First-principles data

According to r2SCAN+D3(BJ), orthorhombic C₄H₁₂Si (#62) (P = 6 GPa) has a volume of 6.8 Å³/atom.
According to PET-OMat-S (machine-learned potential), tetragonal In₃ZnNd (#107) has a volume of 25.1 Å³/atom.
At the MACE-MPA-0 (machine-learned potential) level, IrNi3Cu3 (I4mm) shows a volume of 12.0 Å³/atom.
At the r2SCAN meta-GGA level, triclinic ordered Cd₀.₂Mg₀.₂Zn₀.₆O (#1) (-1.2% axial strain in the [010] direction) shows a volume of 12.6 Å³/atom.
At the r2SCAN+D3(BJ) level, triclinic SnTeS₄ (#2) shows a volume of 23.8 Å³/atom.
According to HISS, orthorhombic AlCu₃Pt (#44) has a volume of 13.0 Å³/atom.
At the r2SCAN meta-GGA level, BaNiO2 (Cmcm) (+0.8% biaxial strain in the (100) plane) shows a volume of 15.9 Å³/atom. Experimentally, unstrained BaNiO2 (Cmcm) has a volume of 15.66 Å³/atom (diffraction).
At the GGA-PBEsol level, tetragonal Ni₄TaHf₃ (#123) shows a volume of 15.1 Å³/atom.
At the r2SCAN meta-GGA level, orthorhombic CoAu₅ (#65) (moments aligned ferromagnetically) shows a volume of 16.8 Å³/atom.
At the MEAM (force field) level, tetragonal NiFe₃Mn₄ (#115) shows a volume of 12.0 Å³/atom.
According to MACE-MPA-0 (machine-learned potential), MgCd2SSe2 (Imm2) has a volume of 27.8 Å³/atom.
According to r2SCAN meta-GGA, tetragonal zircon BiVO4 (I41/amd) (-1.2% biaxial strain in the (001) plane) has a volume of 14.1 Å³/atom. Experimentally, unstrained BiVO4 (I41/amd) has a volume of 14.63 Å³/atom (diffraction).
According to PET-MAD-S 1.6 (machine-learned potential), hexagonal TaCsF₃ (#194) has a volume of 18.2 Å³/atom.
According to GGA-PBEsol, orthorhombic Hg₃TeSe₂ (#36) (-3% axial strain in the [001] direction) has a volume of 30.5 Å³/atom.
At the PET-OMat-S+D3(BJ) (machine-learned potential) level, orthorhombic CTe₂ (#62) shows a volume of 31.9 Å³/atom.
According to MACE-MPA-0 (machine-learned potential), cubic CuCoIrTi (#216) has a volume of 13.3 Å³/atom.
At the SCAN+rVV10 level, monoclinic MnHgBr₆ (#12) shows a volume of 28.1 Å³/atom.
According to r2SCAN meta-GGA, trigonal MoNbN₂ (#164) has a volume of 10.4 Å³/atom.
At the HSE06 hybrid DFT level, tetragonal Pu₂SOF₂ (#115) shows a volume of 17.7 Å³/atom.
At the r2SCAN meta-GGA level, orthorhombic IrCoLa (#74) shows a volume of 17.4 Å³/atom.
According to PET-OMat-S (machine-learned potential), PbCdSnTe3 (P3m1) (+3.6% biaxial strain in the (0001) plane) has a volume of 33.3 Å³/atom.
According to r2SCAN meta-GGA, orthorhombic Co₃Rh (#44) has a volume of 11.7 Å³/atom.
At the SevenNet-l3i5+D3(BJ) (machine-learned potential) level, orthorhombic ordered Ba₀.₅Sr₀.₅ZrO₃ (#25) shows a volume of 14.9 Å³/atom.
At the SevenNet-0 (machine-learned potential) level, hexagonal Ni₃YB₂ (#191) shows a volume of 11.1 Å³/atom.
At the optPBE-vdW level, rhombohedral GaMn₃Zr₂ (#166) (P = 5 GPa) shows a volume of 14.5 Å³/atom.
At the HSE06 hybrid DFT level, monoclinic Ir₇CoRu₄ (#5) (-1.2% axial strain in the [010] direction) shows a volume of 13.3 Å³/atom.
According to HSEsol, orthorhombic GaSc₂Sb (#63) has a volume of 22.1 Å³/atom.
At the r2SCAN meta-GGA level, tetragonal WLiCsO₄ (#82) shows a volume of 22.0 Å³/atom.
According to PBE+U, trigonal CrSmTeO₆ (#163) has a volume of 13.2 Å³/atom.
At the r2SCAN+D3(BJ)-ATM level, triclinic C₁₈H₁₆N₂O₄ (#2) (P = 4.5 GPa) shows a volume of 7.8 Å³/atom. When C18H16N2O4 (P-1) at ambient pressure is measured, the volume is 9.92 Å³/atom (293 K, diffraction).
According to MACE-MPA-0 (machine-learned potential), trigonal SnCuCa₂BaSiO₈ (#143) has a volume of 14.0 Å³/atom.
According to GGA-PBEsol, hexagonal Ga₂InAu₂ (#194) has a volume of 19.9 Å³/atom.